First-principles data

We ran rev-vdW-DF2 on Mn2AsCl (space group P4mm) and found that its atomic volume is 20 Å^3/atom.

When intermetallic TiTaNbMo3 (space group Cmm2) ([001], [010] shear strain component = +0.75%) is calculated with r²SCAN, the ⟨dNN⟩ is 2.723 Å, the minimum first-shell distance around Ta is 2.746 Å and the distance from Ta to its farthest first-shell neighbor is 2.815 Å.

We ran vdW-DF-C09 on HfZrN2 (hafnium zirconium nitride) (space group P4/mmm) (biaxially strained by +1% in the (100) plane) and found that its theoretical band gap Eg is 0.0 eV.

We ran GGA-PBEsol on InVSe4 (indium vanadium selenide) (space group P2_1/c) (magnetic ordering: ferromagnetic) and found that its lattice constant a is 6.263 Å, its b-axis lattice constant is 6.342 Å, its length of lattice vector c is 6.360 Å, its crystal density is 6.335 g/cm3, its ⟨dNN⟩ is 2.510 Å and its angle β between the conventional lattice vectors a and c is 91.86 degrees.

When intermetallic TaRu2Al (space group P4/mmm) ([100], [001] shear strain component = +1.5%) is calculated with r²SCAN, the D(E) averaged from about 0.2 eV below to about 0.2 eV above EF is 0.205 states/eV per atom, the average Fermi velocity is 4.993 10⁵ m/s, the strain energy per atom is 1.235 meV/atom and the shear stress component is 1.798 GPa.

When CoNi2B3 (cobalt nickel boride) (space group Cmcm) is calculated with r²SCAN, the crystal density is 7.408 g/cm3, the ⟨dNN⟩ is 1.928 Å, the lattice constant a is 2.898 Å, the b-axis lattice constant is 7.249 Å and the length of lattice vector c is 8.910 Å.

We ran GGA-PBEsol on Cr3ZrCN3 (space group P3m1) and found that its atomic volume is 9 Å^3/atom.

When MgSiTa2O8 (space group P2) is calculated with GGA-PBEsol, the ΘD (elastic) is 551.1 K.

When cubic SnSrO3 is calculated with PBE+D3(BJ) (remark: doubtful: it includes the strain energy of another functional's geometry), the formation energy per atom is -2.3 eV/atom.

We ran GGA-PBEsol on a nanosheet of WMoS4 (tungsten molybdenum sulfide) (at the lattice parameters of WMoSe4) and found that its ionisation energy is 5.6 eV.

We ran revPBE on hcp Ag (space group P63/mmc) (started as hcp) and found that its atomic volume is 18 Å^3/atom. Experimentally, it has a volume of 17.81 Å³/atom (diffraction).

We ran SCAN on AgLiB2Si2 (space group P-3m1) (at a pressure of 6 GPa) and found that its atomic volume is 13 Å^3/atom.

We ran PET-OMAD-S (machine-learned potential) on HT-clinoenstatite MgSiO3 (uniaxial strain ∥ [010]: +2%) and found that its atomic volume is 11 Å^3/atom. In experiments on unstrained MgSiO3 (Pbca), the volume is 10.39 Å³/atom (diffraction).

We ran GGA-PBE on ZnHgSSe (space group P3m1) and found that its lattice constant a is 4.120 Å, its length of lattice vector c is 27.43 Å, its crystal density is 6.210 g/cm3, its ⟨dNN⟩ is 2.484 Å, its minimum first-shell distance around Zn is 2.344 Å and its distance from Zn to its farthest first-shell neighbor is 2.515 Å.

We ran SevenNet-0 (machine-learned potential) on Au3Sn2Cu2Al2 (space group P3m1) (remark: without LO-TO splitting) and found that its ω_max(Γ) is 253 cm⁻¹.

When CdHgSe2 (cadmium mercury selenide) (space group P-4m2) is calculated with DFT-LDA, the atomic volume is 28 Å^3/atom.

We ran GGA-PBE on rock-salt ScSb (space group Fm-3m) and found that its D(E) averaged from about 0.2 eV below to about 0.2 eV above EF is 0.180 states/eV per atom and its average Fermi velocity is 6.584 10⁵ m/s.

When Au4Ag5Sb3 (space group P3m1) is calculated with GGA-PBEsol, the crystal density is 12.33 g/cm3, the ⟨dNN⟩ is 2.840 Å, the lattice constant a is 4.713 Å, the length of lattice vector c is 11.85 Å and the average Sb-site bond length (first coordination sphere) is 3.085 Å.

We ran DFT-LDA on In2PAs (space group Cm) (biaxially strained by -0.8% in the (001) plane) and found that its atomic volume is 26 Å^3/atom.

When Te3MoO12 (space group Im-3m) is calculated with DFT-LDA (remark: doubtful), the orientationally averaged effective hole mass (harmonic average) is 1.249 m₀.

We ran CHGNet 0.3.0 (machine-learned potential) on TiBiSc2O6 (space group R3) and found that its modulus of rigidity (Hill average) is 34.40 GPa, its E_VRH is 94.53 GPa, its elastic modulus C11 is 182.0 GPa, its elastic modulus C12 is 116.3 GPa, its elastic modulus C13 is 97.88 GPa and its elastic modulus C33 is 149.2 GPa.

When Ta5VC6 (tantalum vanadium carbide) (space group P-3m1) (uniaxial strain ∥ [11-20]: +1.5%) is calculated with GGA-PBE, the average Poisson strain is -0.371 %.

When Sn2Nb2S5Se3 (space group Cm) is calculated with revTPSS (remark: doubtful: it includes the strain energy of another functional's geometry), the formation energy per atom is -0.6 eV/atom.

When intermetallic TaNbRu5Co (space group Immm) (uniaxial strain ∥ [100]: +1.5%) is calculated with MACE-MPA-0 (machine-learned potential), the strain energy per atom is 2.653 meV/atom and the uniaxial stress σ (positive in tension) is 3.838 GPa.